Simulation summary

When ordered CoNiSi0.5Ge0.5 (space group P3m1, no. 156) is calculated with PET-OMat-S (machine-learned potential), the volume is 11 Å³/atom. We ran DFT-PBE on ordered CoGe0.5Si0.5 (space group P21, no. 4) and found that its volume is 12 Å³/atom. When Pb6C5Ge (space group P3m1, no. 156) is calculated with rev-vdW-DF2, the volume is 21 Å³/atom. We ran DFT-r2SCAN on rocksalt barium monosulfide (space group Fm-3m, no. 225) and found that its volume is 33 Å³/atom. When it is measured, the volume is 32.58 Å³/atom (diffraction). When ordered Mg0.5Cd0.5Sn0.5Ge0.5O3 (space group R3, no. 146) is calculated with DFT-PBEsol, the volume is 11 Å³/atom. We ran DFT-r2SCAN on orthorhombic ferrous disulfide (under uniaxial strain of +1.6% in the [001] direction) and found that its volume is 14 Å³/atom. Experimentally, unstrained FeS2 (Pnnm) has a volume of 13.61 Å³/atom (diffraction). When Nb2TaN3 (space group C2/m, no. 12) (pressure: 7.5 GPa) is calculated with PET-MAD-S 1.6 (machine-learned potential), the volume is 11 Å³/atom. We ran PET-OMat-S (machine-learned potential) on Ta3ZrC4 (space group C2/m, no. 12) and found that its volume is 12 Å³/atom. We ran vdW-DF-cx on ordered In0.6Ga0.4As0.2Sb0.8 (space group R3m, no. 160) ((0001) biaxial strain, ε = -1.6%) and found that its volume is 31 Å³/atom. When sillimanite (Al2SiO5) (space group Pnma) is calculated with MACE-MPA-0 (machine-learned potential), the volume is 11 Å³/atom. As measured, it has a volume of 10.38 Å³/atom (298 K, diffraction). When cubic stannous telluride (under uniaxial strain of +0.8% in the [110] direction) is calculated with PET-MAD-S 1.6 (machine-learned potential), the volume is 33 Å³/atom. In the lab, unstrained SnTe (Fm-3m) shows a volume of 31.45 Å³/atom (diffraction). We ran PBE+D3(BJ) on Cd6SeS2Te3 (space group P31m, no. 157) and found that its volume is 31 Å³/atom.